Computed values

1. MnCoS2 (space group P-3m1): PBEsol (remark: doubtful) Fermi-surface average of v_F 3.024 10⁵ m/s
2. rock-salt LiCl (space group Fm-3m): BLYP average ε_∞ 2.961, directionally averaged long-wavelength refractive index 1.721, Δn (n_e − n_o) 0.000; vs measured: electronic permittivity 2.75 (optical), refractive index 1.662 (at 589.3 nm, immersion method)
3. LiC₆ (space group P6/mmm), (10-10) face, 14.9 Å film: r2SCAN γ_surf 4.0 J/m²
4. Ag₂NiSn (space group P4/nmm), (100) face, 4.2 Å film: PBEsol work function 4.3 eV
5. ruthenium dioxide (space group P4₂/mnm), v_Ru[0] center, 24-atom cell: PBEsol density of electronic states g(E) within roughly 0.4 eV on either side of the Fermi level 0.538 states/eV per atom
6. B2 LaHg, (110) face, 11.1 Å film: PBE density of electronic states g(E) within roughly 0.2 eV on either side of the Fermi level 1.370 states/eV per atom
7. Pb₄SnSe₅ (space group R-3m), (11-20) face, 6.6 Å film: PBE valence band maximum below the vacuum level 4.0 eV
8. HfTi₂SiO₈ (space group C222): PBEsol cell volume per atom 11 Å^3/atom
9. AlB2-type titanium diboride, (11-20) face, 6.0 Å film: PBEsol density of electronic states g(E) within roughly 0.2 eV on either side of the Fermi level 0.452 states/eV per atom
10. NiTi₂ (space group Fm-3m), v_Ti[0] center, 24-atom cell: PBEsol mean radial shift ⟨Δr⟩ of the defect's first neighbours (negative if inward) 0.110 Å, largest host-atom relaxation distance 0.188 Å
11. SrBi2O6 (space group P-31m): PBEsol theoretical largest gap near E_F 1.259 eV, theoretical energy of the lowest unoccupied state relative to the highest occupied state 1.259 eV; vs measured: optical gap 1.93 eV (diffuse reflectance)
12. Co₃Fe (space group Pm-3m), (111) face, 6.0 Å film: MEAM (force field) γ_surf 2.1 J/m²
13. Ga3AlP2As2 (space group Cm), (010) surface, 7.9 Å film: PBEsol conduction band minimum below the vacuum level 4.2 eV
14. SnSi₆Ge₇ (space group R3), v_Si[0] center (site 1 of 2), 28-atom cell, from the pure elements: PET-OMat-S (machine-learned potential) formation enthalpy 2.4 eV
15. Ni₄MnCu₃ (space group I4/mmm), Pd_Cu center (next to 4 Cu and 8 Ni), 16.7% Pd: PBEsol net μ_spin per cell 10.84 μ_B, largest local magnetic moment (spin contribution) 3.412 μ_B
16. Ga₅PAs₄ (space group R3m), (11-20) face, 4.0 Å film: PBEsol γ_surf 0.6 J/m²
17. Sr₂ZrRuO₆ (space group I4/m): PBEsol density of electronic states g(E) within roughly 0.4 eV on either side of the Fermi level 0.295 states/eV per atom, DOS spin polarization near E_F -59.89 %, largest local magnetic moment (spin contribution) 1.388 μ_B
18. TaNbN₂ (space group P-6m2), Nᵢ[0] center, 32-atom cell: PBE density of electronic states g(E) within roughly 0.4 eV on either side of the Fermi level 0.149 states/eV per atom
19. rock-salt scandium nitride, (001) face, 6.8 Å film: PBE valence band maximum below the vacuum level 3.5 eV
20. Ag₃In₃Sn₂ (space group P3m1): PBE density of electronic states g(E) within roughly 0.4 eV on either side of the Fermi level 0.398 states/eV per atom
21. Mo₃Ag₂ (space group C2/m), (100) face, 20.4 Å film: r2SCAN work function 4.0 eV
22. Ca2N (space group R-3m), (11-20) surface, 9.0 Å film: PBE work function 2.3 eV; vs measured: Ca2N (R-3m): work function 2.6 eV (plane perpendicular to the anionic electron layer)
23. P-gold(I) bromide, Zn_Au center, under -1.6% of biaxial strain in the (001) plane, 1 in 16: PBE+D3(BJ) lattice parameter along the a axis 4.138 Å, unit cell dimension c 12.70 Å, mean distance between the dopant and its 2 nearest neighbours 2.705 Å, lattice volume change on a per-atom basis 0.827 %
24. indium germanate (space group Fd-3m), Pb_In center, 1 in 8: AM05 (remark: doubtful: it includes the strain energy of another functional's geometry) substitutional energy 1.9 eV
25. Ga₃PSb₂ (space group Imm2), (010) face, 19.0 Å film: PBE conduction band minimum below the vacuum level 4.3 eV
26. SnScSbTe₄, 2D sheet: HSE06 (remark: doubtful: the step to a band edge, which was taken from another method's bands, may not hold here) valence band maximum below the vacuum level 4.3 eV
27. Pb2ZrTiO6 (space group Pmm2), F substituting for O (next to 2 Ti), 1 in 24: SevenNet-l3i5+D3(BJ) (machine-learned potential) substitutional energy -0.7 eV
28. Sn₂GeSiO₈ (space group Cmm2), Oᵢ[0] center, 48-atom cell, from the pure elements: revTPSS (remark: doubtful: it includes the strain energy of another functional's geometry) formation enthalpy 2.6 eV
29. Zr₃Mn₈Al (space group P3m1): SevenNet-0 (machine-learned potential) cell volume per atom 14 Å^3/atom
30. CdBe₄SSe₄ (space group Imm2), v_Se[0] center (3-fold site), 30-atom cell, from the pure elements: PBE formation enthalpy 3.2 eV
31. germanium telluride, (11-20)-oriented film, about 13 Å thick: RPBE valence band maximum below the vacuum level 4.7 eV
32. Ga₂TeSe (space group P6₃mc): r²SCAN+D3(BJ) cell volume per atom 27 Å^3/atom